Computed values

formula	space group	system	experimental value	theory	remark	result
ScAlN2	R-3m	under biaxial strain of +1% in the (0001) plane	-	r2SCAN	-	lattice strain perpendicular to the (0001) planes -0.317 %
WZ aluminum arsenide	-	-	-	HSE06	doubtful: it includes the strain energy of another functional's geometry	energy relative to zinc blende 5.58 meV per atom
Mo3S5Se	Cm	-	-	r2SCAN+rVV10	-	ΔHf -0.8 eV atom⁻¹
LuFeO3	R-3c	-	LuFeO3 (P63cm): ordered moment 2.84 μB (for Fe, 6 K, neutron diffraction)	PBEsol	-	D(E) averaged from about 0.4 eV below to about 0.4 eV above EF 0.665 states/eV per atom; electron spin polarization in an energy window around EF -54.80 %; max. atomic spin moment ms 2.056 μ_B
Sr6ZrO8	Fm-3m	-	-	SevenNet-0 (machine-learned potential)	-	ΔHf -2.9 eV atom⁻¹
Nb4SiC2Sb	P-6m2	-	-	SevenNet-l3i5 (machine-learned potential)	-	V/N 15 Å³ per atom
KGaSiSeS3	P1	-	-	HSEsol	-	calculated band-gap energy 4.2 eV
LaSeO3F	P-1	-1.5% uniaxial strain along [001]	-	r2SCAN	without LO-TO splitting	highest phonon wavenumber at q = 0 (without LO–TO splitting) 853 cm^-1
MgCdSSe	Pmm2	-	-	HSE06	-	calculated minimum vertical band gap 2.635 eV
HfTiVN3	P3m1	under biaxial strain of -0.8% in the (0001) plane	-	r2SCAN	-	lattice strain perpendicular to the (0001) planes 0.652 %
Y2AlN3	P-3m1	at the lattice parameters of Sc2AlN3	-	WC	-	calculated band-gap energy 0.0 eV
Ag3Sn	Pmm2	-	-	r2SCAN	doubtful: the k-mesh, or the interpolation on it, may be too coarse	D(E) averaged from about 0.2 eV below to about 0.2 eV above EF 0.268 states/eV per atom
CdZnAl3InO8	Cm	-	-	PBEsol	doubtful	reciprocal of the direction-averaged inverse hole effective mass 1.515 m0
Cd2ZnTe3	Imm2	-	-	PBEsol	-	frequency of the lowest Γ-point optical mode (negative values denote imaginary frequencies) 36.21 cm^-1; lattice thermal conductivity (κxx + κyy + κzz)/3 at 300 K 5.362 W/m·K; average κL at 300 K (isotopically pure) 5.462 W/m·K
YLaIrZn	F-43m	-	-	HSE06	-	calculated band-gap energy 0.0 eV
gold cyanide	P6mm	-	-	optB86b-vdW	-	V/N 17 Å³ per atom
TiZn3	P63/mmc	on the lattice of ZrZn3	-	PBEsol	-	D(E) averaged from about 0.2 eV below to about 0.2 eV above EF 0.589 states/eV per atom
MgMnCo2	P4/mmm	-	-	HSE03	doubtful: it relaxed to a cell whose proportions differ from the given one's by over 8%	isotropic aggregate VS 2.997 km/s; ΘD (elastic) 396.5 K
CdPbAs2	P-4m2	-	-	PBEsol	-	V/N 30 Å³ per atom
HfSn3O8	I-42m	-	-	PBEsol	-	V/N 11 Å³ per atom
CaPd2PSi	I4mm	at the lattice parameters of CaPd2PAs	-	HSE06	-	D(E) averaged from about 0.2 eV below to about 0.2 eV above EF 0.330 states/eV per atom
BeCu2SnTe4	I-42m	-	-	HSE06	doubtful	calculated band-gap energy 0.5 eV
BaCdTiSe4	P4/nbm	at the lattice parameters of BaZnTiSe4	-	PBEsol	without LO-TO splitting	highest phonon wavenumber at q = 0 (without LO–TO splitting) 347 cm^-1
TaAg2Ga3	P4mm	at the lattice parameters of TaAg2Al3	-	MACE-MPA-0 (machine-learned potential)	-	frequency of the lowest Γ-point optical mode (negative values denote imaginary frequencies) 37.41 cm^-1